At the PBEsol, harmonic level, cubic rubidium hexafluoromanganate(IV) shows a lowest optical phonon at Γ (negative if imaginary) by PBEsol of 61 cm⁻¹, a highest phonon at Γ without the LO shift by PBEsol of 610 cm⁻¹, a lowest phonon among the waves that double the cell (negative if imaginary) by PBEsol of 37 cm⁻¹, a most imaginary phonon (negative, or 0 if there is none) by PBEsol of 0 cm⁻¹, a top of the phonon spectrum by PBEsol of 660 cm⁻¹ and a mean phonon frequency by PBEsol of 250 cm⁻¹. Experimentally, Rb2MnF6 (Fm-3m) has a highest zone-centre phonon of 630 cm⁻¹ (powder, infrared absorption in Nujol mull).
According to PBEsol, harmonic, gadolinium nickelate (R-3c) has a lowest optical phonon at Γ (negative if imaginary) by PBEsol of 54 cm⁻¹, a highest phonon at Γ without the LO shift by PBEsol of 607 cm⁻¹, a lowest phonon among the waves that double the cell (negative if imaginary) by PBEsol of 57 cm⁻¹, a most imaginary phonon (negative, or 0 if there is none) by PBEsol of 0 cm⁻¹, a top of the phonon spectrum by PBEsol of 607 cm⁻¹ and a mean phonon frequency by PBEsol of 309 cm⁻¹.
According to PBEsol, harmonic, YB2C2 (Pbcn) has a lowest optical phonon at Γ (negative if imaginary) by PBEsol of -26 cm⁻¹, a highest phonon at Γ without the LO shift by PBEsol of 1128 cm⁻¹, a lowest phonon among the waves that double the cell (negative if imaginary) by PBEsol of 42 cm⁻¹ and a top of the phonon spectrum by PBEsol of 1141 cm⁻¹.
At the PBEsol, harmonic level, α-cadmium uranate shows a lowest optical phonon at Γ (negative if imaginary) by PBEsol of 90 cm⁻¹, a highest phonon at Γ without the LO shift by PBEsol of 643 cm⁻¹, a lowest phonon among the waves that double the cell (negative if imaginary) by PBEsol of 53 cm⁻¹, a most imaginary phonon (negative, or 0 if there is none) by PBEsol of 0 cm⁻¹, a top of the phonon spectrum by PBEsol of 692 cm⁻¹ and a mean phonon frequency by PBEsol of 296 cm⁻¹.
According to PBEsol, harmonic, eskolaite (chromia) has a lowest optical phonon at Γ (negative if imaginary) by PBEsol of 234 cm⁻¹, a highest phonon at Γ without the LO shift by PBEsol of 643 cm⁻¹, a lowest phonon among the waves that double the cell (negative if imaginary) by PBEsol of 121 cm⁻¹, a most imaginary phonon (negative, or 0 if there is none) by PBEsol of 0 cm⁻¹, a top of the phonon spectrum by PBEsol of 667 cm⁻¹ and a mean phonon frequency by PBEsol of 406 cm⁻¹.
At the PBEsol, harmonic level, NbZn2Ga (P42/mmc) shows a lowest optical phonon at Γ (negative if imaginary) by PBEsol of 120 cm⁻¹, a highest phonon at Γ without the LO shift by PBEsol of 253 cm⁻¹, a lowest phonon among the waves that double the cell (negative if imaginary) by PBEsol of 68 cm⁻¹, a most imaginary phonon (negative, or 0 if there is none) by PBEsol of 0 cm⁻¹, a top of the phonon spectrum by PBEsol of 274 cm⁻¹ and a mean phonon frequency by PBEsol of 170 cm⁻¹.
According to PBEsol, harmonic, B2 ScPt (at: M) has a lowest optical phonon at Γ (negative if imaginary) by PBEsol of 167 cm⁻¹, a highest phonon at Γ without the LO shift by PBEsol of 167 cm⁻¹, a lowest phonon among the waves that double the cell (negative if imaginary) by PBEsol of 31 cm⁻¹, a most imaginary phonon (negative, or 0 if there is none) by PBEsol of 0 cm⁻¹, a top of the phonon spectrum by PBEsol of 295 cm⁻¹ and a mean phonon frequency by PBEsol of 131 cm⁻¹.
At the PBEsol, harmonic level, Cs2Rb3AgSb2 (cesium rubidium silver antimonide) (R-3m) (element: Rb) shows a lowest optical phonon at Γ (negative if imaginary) by PBEsol of 33 cm⁻¹, a highest phonon at Γ without the LO shift by PBEsol of 182 cm⁻¹, a lowest phonon among the waves that double the cell (negative if imaginary) by PBEsol of 13 cm⁻¹, a most imaginary phonon (negative, or 0 if there is none) by PBEsol of 0 cm⁻¹, a top of the phonon spectrum by PBEsol of 190 cm⁻¹ and a mean phonon frequency by PBEsol of 64 cm⁻¹.
According to PBEsol, harmonic, TaH2 (Fm-3m) (element: H) has a lowest optical phonon at Γ (negative if imaginary) by PBEsol of 1120 cm⁻¹, a highest phonon at Γ without the LO shift by PBEsol of 1318 cm⁻¹, a lowest phonon among the waves that double the cell (negative if imaginary) by PBEsol of 93 cm⁻¹, a most imaginary phonon (negative, or 0 if there is none) by PBEsol of 0 cm⁻¹, a top of the phonon spectrum by PBEsol of 1434 cm⁻¹ and a mean phonon frequency by PBEsol of 890 cm⁻¹.
At the PBEsol, harmonic level, CaScTcH6 (F-43m) (element: Sc) shows a lowest optical phonon at Γ (negative if imaginary) by PBEsol of 151 cm⁻¹, a highest phonon at Γ without the LO shift by PBEsol of 1773 cm⁻¹, a lowest phonon among the waves that double the cell (negative if imaginary) by PBEsol of 104 cm⁻¹, a most imaginary phonon (negative, or 0 if there is none) by PBEsol of 0 cm⁻¹, a top of the phonon spectrum by PBEsol of 1774 cm⁻¹ and a mean phonon frequency by PBEsol of 733 cm⁻¹.
At the PBEsol, harmonic level, AcAu2Si2 (actinium gold silicide) (I4/mmm) (element: Au) shows a lowest optical phonon at Γ (negative if imaginary) by PBEsol of 54 cm⁻¹, a highest phonon at Γ without the LO shift by PBEsol of 285 cm⁻¹, a lowest phonon among the waves that double the cell (negative if imaginary) by PBEsol of 40 cm⁻¹, a most imaginary phonon (negative, or 0 if there is none) by PBEsol of 0 cm⁻¹, a top of the phonon spectrum by PBEsol of 299 cm⁻¹ and a mean phonon frequency by PBEsol of 152 cm⁻¹.
At the PBEsol, harmonic level, LaYPt2Si2 (lanthanum yttrium platinum silicide) (P-6m2) shows a lowest optical phonon at Γ (negative if imaginary) by PBEsol of 80 cm⁻¹, a highest phonon at Γ without the LO shift by PBEsol of 315 cm⁻¹, a lowest phonon among the waves that double the cell (negative if imaginary) by PBEsol of -30 cm⁻¹, a most imaginary phonon (negative, or 0 if there is none) by PBEsol of -30 cm⁻¹ and a top of the phonon spectrum by PBEsol of 330 cm⁻¹.
At the PBEsol, harmonic level, intermetallic LiSn3 (F-43m) (element: Li) shows a lowest optical phonon at Γ (negative if imaginary) by PBEsol of 27 cm⁻¹, a highest phonon at Γ without the LO shift by PBEsol of 432 cm⁻¹, a lowest phonon among the waves that double the cell (negative if imaginary) by PBEsol of 26 cm⁻¹, a most imaginary phonon (negative, or 0 if there is none) by PBEsol of 0 cm⁻¹, a top of the phonon spectrum by PBEsol of 435 cm⁻¹ and a mean phonon frequency by PBEsol of 141 cm⁻¹.
At the PBEsol, harmonic level, CsYCdSe3 (Cmcm) (element: Cs) shows a lowest optical phonon at Γ (negative if imaginary) by PBEsol of 34 cm⁻¹, a highest phonon at Γ without the LO shift by PBEsol of 214 cm⁻¹, a lowest phonon among the waves that double the cell (negative if imaginary) by PBEsol of 18 cm⁻¹, a most imaginary phonon (negative, or 0 if there is none) by PBEsol of 0 cm⁻¹, a top of the phonon spectrum by PBEsol of 222 cm⁻¹ and a mean phonon frequency by PBEsol of 112 cm⁻¹.
According to PBEsol, harmonic, intermetallic IrZn (P-6m2) (element: Zn) has a lowest optical phonon at Γ (negative if imaginary) by PBEsol of 125 cm⁻¹, a highest phonon at Γ without the LO shift by PBEsol of 257 cm⁻¹, a lowest phonon among the waves that double the cell (negative if imaginary) by PBEsol of 69 cm⁻¹, a most imaginary phonon (negative, or 0 if there is none) by PBEsol of 0 cm⁻¹, a top of the phonon spectrum by PBEsol of 257 cm⁻¹ and a mean phonon frequency by PBEsol of 149 cm⁻¹.
According to PBEsol, harmonic, AlB2-type lutetium diboride (P6/mmm) has a lowest optical phonon at Γ (negative if imaginary) by PBEsol of 363 cm⁻¹, a highest phonon at Γ without the LO shift by PBEsol of 712 cm⁻¹, a lowest phonon among the waves that double the cell (negative if imaginary) by PBEsol of 129 cm⁻¹, a most imaginary phonon (negative, or 0 if there is none) by PBEsol of 0 cm⁻¹, a top of the phonon spectrum by PBEsol of 733 cm⁻¹ and a mean phonon frequency by PBEsol of 420 cm⁻¹.
At the PBEsol, harmonic level, thorium germanate (P-43m) shows a lowest optical phonon at Γ (negative if imaginary) by PBEsol of 115 cm⁻¹, a highest phonon at Γ without the LO shift by PBEsol of 893 cm⁻¹, a lowest phonon among the waves that double the cell (negative if imaginary) by PBEsol of -74 cm⁻¹, a most imaginary phonon (negative, or 0 if there is none) by PBEsol of -74 cm⁻¹ and a top of the phonon spectrum by PBEsol of 906 cm⁻¹.
According to PBEsol, harmonic, intermetallic TlInPb2 (R-3m) has a lowest optical phonon at Γ (negative if imaginary) by PBEsol of 22 cm⁻¹, a highest phonon at Γ without the LO shift by PBEsol of 99 cm⁻¹, a lowest phonon among the waves that double the cell (negative if imaginary) by PBEsol of 12 cm⁻¹, a most imaginary phonon (negative, or 0 if there is none) by PBEsol of 0 cm⁻¹, a top of the phonon spectrum by PBEsol of 99 cm⁻¹ and a mean phonon frequency by PBEsol of 53 cm⁻¹.
According to PBEsol, harmonic, CsPbClF2 (P4mm) has a lowest optical phonon at Γ (negative if imaginary) by PBEsol of 60 cm⁻¹, a highest phonon at Γ without the LO shift by PBEsol of 149 cm⁻¹, a lowest phonon among the waves that double the cell (negative if imaginary) by PBEsol of 14 cm⁻¹, a most imaginary phonon (negative, or 0 if there is none) by PBEsol of 0 cm⁻¹, a top of the phonon spectrum by PBEsol of 377 cm⁻¹ and a mean phonon frequency by PBEsol of 117 cm⁻¹.
According to PBEsol, harmonic, LiUO2(BO3) (P1) has a lowest optical phonon at Γ (negative if imaginary) by PBEsol of 139 cm⁻¹, a highest phonon at Γ without the LO shift by PBEsol of 1317 cm⁻¹, a lowest phonon among the waves that double the cell (negative if imaginary) by PBEsol of 41 cm⁻¹, a most imaginary phonon (negative, or 0 if there is none) by PBEsol of 0 cm⁻¹, a top of the phonon spectrum by PBEsol of 1417 cm⁻¹ and a mean phonon frequency by PBEsol of 444 cm⁻¹.
According to PBEsol, harmonic, intermetallic Ni3Be2Zn (P4/mmm) has a lowest optical phonon at Γ (negative if imaginary) by PBEsol of 138 cm⁻¹, a highest phonon at Γ without the LO shift by PBEsol of 524 cm⁻¹, a lowest phonon among the waves that double the cell (negative if imaginary) by PBEsol of 76 cm⁻¹, a most imaginary phonon (negative, or 0 if there is none) by PBEsol of 0 cm⁻¹, a top of the phonon spectrum by PBEsol of 525 cm⁻¹ and a mean phonon frequency by PBEsol of 294 cm⁻¹.
According to PBEsol, harmonic, Li2Zr(CN2)3 (R-3c) has a lowest optical phonon at Γ (negative if imaginary) by PBEsol of 11 cm⁻¹, a highest phonon at Γ without the LO shift by PBEsol of 2243 cm⁻¹, a lowest phonon among the waves that double the cell (negative if imaginary) by PBEsol of 9 cm⁻¹, a most imaginary phonon (negative, or 0 if there is none) by PBEsol of 0 cm⁻¹, a top of the phonon spectrum by PBEsol of 2243 cm⁻¹ and a mean phonon frequency by PBEsol of 547 cm⁻¹.
At the PBEsol, harmonic level, RaCaPb2F8 (radium calcium lead fluoride) (I-4m2) shows a lowest optical phonon at Γ (negative if imaginary) by PBEsol of 59 cm⁻¹, a highest phonon at Γ without the LO shift by PBEsol of 337 cm⁻¹, a lowest phonon among the waves that double the cell (negative if imaginary) by PBEsol of 30 cm⁻¹, a top of the phonon spectrum by PBEsol of 354 cm⁻¹, a mean phonon frequency by PBEsol of 174 cm⁻¹ and a zero-point energy by PBEsol of 32.3 meV per atom.
At the PBEsol, harmonic level, LiRh2Ge (Fm-3m) shows a lowest optical phonon at Γ (negative if imaginary) by PBEsol of 206 cm⁻¹, a highest phonon at Γ without the LO shift by PBEsol of 466 cm⁻¹, a lowest phonon among the waves that double the cell (negative if imaginary) by PBEsol of 123 cm⁻¹, a most imaginary phonon (negative, or 0 if there is none) by PBEsol of 0 cm⁻¹, a top of the phonon spectrum by PBEsol of 467 cm⁻¹ and a mean phonon frequency by PBEsol of 246 cm⁻¹.